Simulation summary

formula; space group; case; expt.; method; B0 [GPa]
rhombohedral Ga3 In1 N1 Sb3; R3m, rhombohedral; -; -; PET-OMAD-S (machine-learned potential); 62
monoclinic B2 N5 Sc3; C2/m, monoclinic; -; -; PET-OMAD-S (machine-learned potential); 146
trigonal Cd1 O2 Zn1; P3m1, trigonal; -; -; DFT (PBEsol); 117
tetragonal Nb1 O6 Pb2 Zr1; I4mm, tetragonal; -; -; MACE-MPA-0 (machine-learned potential); 105
CoAgBi4; P21/c; -; -; SevenNet-l3i5 (machine-learned potential); 48
monoclinic As1 N2 Nb4 Sb1; Pc, monoclinic; -; -; PET-OMat-S (machine-learned potential); 162
cubic S; Pm-3m, cubic; -; S (Fddd): bulk modulus 7.61 GPa (298 K); r²SCAN+rVV10; 95
BiRuO3; R3c; -; -; MACE-MPA-0 (machine-learned potential); 123
Ru4GeV; P-6; -; -; PET-OMat-S (machine-learned potential); 186
rhombohedral Mo1 Si2 Ti1; R-3m, rhombohedral; -; -; PET-OMat-S (machine-learned potential); 129
trigonal Cd3 Se3 Te1 Zn1; P3m1, trigonal; -; -; Stillinger-Weber (force field); 54
cubic Mn2 Mo1 Ti1; Fm-3m, cubic; -; -; DFT (PBE); 230
monoclinic Al3 Ga1 In2 N6; Cm, monoclinic; -; -; PET-OMat-S (machine-learned potential); 159
rhombohedral Sb; R-3m, rhombohedral; -; bulk modulus 38 GPa (adiabatic, ultrasonics); DFT-LDA; 44
cubic Fe5 W3; Im-3m, cubic; -; -; EAM (force field); 257
bcc Nb; -; -; bulk modulus 175.7 GPa (isothermal, diamond anvil cell XRD); optB88-vdW; 174
monoclinic Ir1 Ni1 Si2 Ti2; P21/m, monoclinic; -; -; DFT (PBE); 188
Sc2InN3; P-3m1; -; -; DFT (PBEsol); 199
LaZn; Pm-3m; -; -; DFT-LDA; 59
HfWSn2O8; Pmmm; -; -; MACE-MPA-0 (machine-learned potential); 186
cubic Cd1 Se1; Fm-3m, cubic; -; bulk modulus 74 GPa (6-coordinate, high-pressure phase); PET-MAD-S 1.6 (machine-learned potential); 63
Sr6SiN2S; P4/mmm; -; -; PET-MAD-S 1.6 (machine-learned potential); 52
NaCl-type CeS; -; constrained to the LaS lattice; unstrained CeS (Fm-3m): bulk modulus 82 GPa; MACE-MPA-0 (machine-learned potential); 49
fcc Ni; -; -; bulk modulus 187.6 GPa (0 K); r2SCAN meta-GGA; 227